DFT (r2SCAN) gives chalcopyrite AGS (I-42d) a max. phonon frequency of 389 cm^-1, a zone-center wavenumber νLO of the highest longitudinal mode of 389 cm^-1, a mean phonon frequency of 194 cm^-1, a Debye temperature from the mean lattice vibrational frequency of 373 K, a widest gap in the phonon density of states of 45 cm^-1 and a zero-point energy (ZPE) of 36.1 meV per atom. Experiment gives it a Debye temperature of 255 K.
r2SCAN+rVV10 predicts that orthorhombic YTeO3(NO3) (Cmce) has a max. phonon frequency of 1562 cm^-1, a zone-center wavenumber νLO of the highest longitudinal mode of 1562 cm^-1, a mean phonon frequency of 449 cm^-1, a Debye temperature from the mean lattice vibrational frequency of 861 K, a widest gap in the phonon density of states of 241 cm^-1 and a zero-point energy (ZPE) of 83.4 meV per atom.